* CdMn [Pm-3m]: DFT-PBE (remark: not the ground state) volumetric mass density 7.841 g/cm³, avg. NN distance r_NN 2.845 Å, a-axis length 3.285 Å, ⟨d_NN⟩ (Mn site, 8-fold coordination) 2.845 Å
* Lu2MgS4 [I-42d]: DFT-PBEsol volumetric mass density 6.430 g/cm³, avg. NN distance r_NN 2.582 Å, a-axis length 7.954 Å, unit cell dimension c 8.203 Å, shortest interatomic distance involving Mg 2.565 Å
* Sr3AlNbO7 [I4mm]: DFT-PBEsol volumetric mass density 5.277 g/cm³, avg. NN distance r_NN 2.070 Å, a-axis length 3.897 Å, unit cell dimension c 20.50 Å, ⟨d_NN⟩ (Al site, 5-fold coordination) 1.940 Å
* Hg7S5Se2 [I-4m2]: DFT-PBEsol volumetric mass density 7.731 g/cm³, avg. NN distance r_NN 2.567 Å, a-axis length 4.218 Å, ⟨d_NN⟩ (Hg site, 4-fold coordination) 2.580 Å
* m-HfO2: DFT-PBE volumetric mass density 9.850 g/cm³, avg. NN distance r_NN 2.087 Å, a-axis length 5.161 Å, b lattice parameter 5.212 Å, unit cell dimension c 5.353 Å, interaxial angle β in the conventional cell 99.66 deg; vs expt.: density 10.108 g/cm³ (monoclinic, baddeleyite type, 298 K, X-ray density), a = 5.117, b = 5.175, c = 5.291 Å (on the paper's own axes)
* cubic antiperovskite Ca3GeO: DFT-PBEsol volumetric mass density 3.382 g/cm³, avg. NN distance r_NN 2.534 Å, a-axis length 4.681 Å, ⟨d_NN⟩ (Ge site, 12-fold coordination) 3.310 Å; vs expt.: a = 4.728 Å (diffraction)
* Ti2PbSrO6 [I4mm]: DFT-PBE volumetric mass density 6.285 g/cm³, avg. NN distance r_NN 2.028 Å, a-axis length 5.534 Å, unit cell dimension c 8.395 Å, ⟨d_NN⟩ (Sr site, 4-fold coordination) 2.639 Å
* AlCuAuNi [F-43m]: DFT-PBE volumetric mass density 10.46 g/cm³, avg. NN distance r_NN 2.614 Å, a-axis length 6.036 Å, ⟨d_NN⟩ (Au site, 8-fold coordination) 2.614 Å
* PtNiFe6 [P4/mmm]: DFT-PBEsol volumetric mass density 10.35 g/cm³, avg. NN distance r_NN 2.468 Å, a-axis length 3.899 Å, unit cell dimension c 6.214 Å, ⟨d_NN⟩ (Ni site, 8-fold coordination) 2.444 Å
* ordered GaAs0.75Sb0.25 [Cm]: DFT-r2SCAN volumetric mass density 5.361 g/cm³, avg. NN distance r_NN 2.478 Å, a-axis length 13.45 Å, b lattice parameter 8.155 Å, unit cell dimension c 9.751 Å, interaxial angle β in the conventional cell 133.6 deg
* PtCoHfSi2 [I-4m2]: DFT-PBEsol volumetric mass density 11.38 g/cm³, avg. NN distance r_NN 2.416 Å, a-axis length 3.777 Å, unit cell dimension c 9.994 Å, ⟨d_NN⟩ (Pt site, 8-fold coordination) 2.502 Å
* Sn2PbBaO6 [P4/mmm]: DFT-PBEsol volumetric mass density 8.135 g/cm³, avg. NN distance r_NN 2.216 Å, a-axis length 4.107 Å, unit cell dimension c 8.204 Å, ⟨d_NN⟩ (Pb site, 12-fold coordination) 2.892 Å
* NiNbGe2Si2 [F222]: DFT-PBE volumetric mass density 6.543 g/cm³, avg. NN distance r_NN 2.687 Å, a-axis length 4.720 Å, b lattice parameter 8.195 Å, unit cell dimension c 9.265 Å, ⟨d_NN⟩ (Nb site, 10-fold coordination) 2.713 Å
* VTaO5 [Pmc21]: DFT-r2SCAN volumetric mass density 4.845 g/cm³, avg. NN distance r_NN 1.782 Å, a-axis length 3.414 Å, b lattice parameter 5.154 Å, unit cell dimension c 12.15 Å, ⟨d_NN⟩ (V site, 5-fold coordination) 1.808 Å
* Al2NP [P3m1]: DFT-PBE volumetric mass density 2.690 g/cm³, avg. NN distance r_NN 2.054 Å, a-axis length 3.504 Å, unit cell dimension c 11.49 Å, first-shell ⟨d⟩ at the Al site 2.136 Å
* ZnCuO2 [P21/m]: rVV10 volumetric mass density 5.778 g/cm³, avg. NN distance r_NN 1.951 Å, a-axis length 3.536 Å, b lattice parameter 4.029 Å, unit cell dimension c 6.513 Å, interaxial angle β in the conventional cell 94.36 deg
* CoNiSi [F-43m]: DFT-PBEsol volumetric mass density 6.574 g/cm³, avg. NN distance r_NN 2.286 Å, a-axis length 5.280 Å, ⟨d_NN⟩ (Ni site, 4-fold coordination) 2.286 Å
* Pd [Fm-3m]: DFT-PBE volumetric mass density 11.51 g/cm³, avg. NN distance r_NN 2.790 Å, a-axis length 3.946 Å, ⟨d_NN⟩ (Pd site, 12-fold coordination) 2.790 Å; vs expt.: density 12 g/cm³ (cubic, 293 K), a = 3.883 Å (fcc, 293 K)
* Y2LuN3 [P-3m1]: DFT-PBEsol volumetric mass density 7.889 g/cm³, avg. NN distance r_NN 2.394 Å, a-axis length 3.396 Å, unit cell dimension c 8.320 Å, ⟨d_NN⟩ (Lu site, 6-fold coordination) 2.373 Å
* ZnBe2H6 [C222]: DFT-r2SCAN volumetric mass density 1.657 g/cm³, avg. NN distance r_NN 1.443 Å, a-axis length 4.480 Å, b lattice parameter 8.079 Å, unit cell dimension c 4.954 Å, first-shell ⟨d⟩ at the H site 1.421 Å
* Ni2Ir3Ag [P3m1]: DFT-PBEsol volumetric mass density 16.46 g/cm³, avg. NN distance r_NN 2.556 Å, a-axis length 2.685 Å, unit cell dimension c 12.96 Å, ⟨d_NN⟩ (Ag site, 12-fold coordination) 2.784 Å
* NdLaAg2O4 [I-4m2]: DFT-PBEsol volumetric mass density 7.457 g/cm³, avg. NN distance r_NN 2.356 Å, a-axis length 4.604 Å, unit cell dimension c 11.83 Å, ⟨d_NN⟩ (Ag site, 4-fold coordination) 2.367 Å
* CuTi [R-3m]: DFT-PBEsol volumetric mass density 6.694 g/cm³, avg. NN distance r_NN 2.655 Å, a-axis length 2.655 Å, unit cell dimension c 13.58 Å, shortest interatomic distance involving Cu 2.655 Å; vs expt.: CuTi (amorphous): density 6.25 g/cm³
* Sn2EuBaO6 [P4/mmm]: DFT-PBEsol volumetric mass density 7.441 g/cm³, avg. NN distance r_NN 2.221 Å, a-axis length 5.820 Å, unit cell dimension c 4.102 Å, ⟨d_NN⟩ (Sn site, 6-fold coordination) 2.056 Å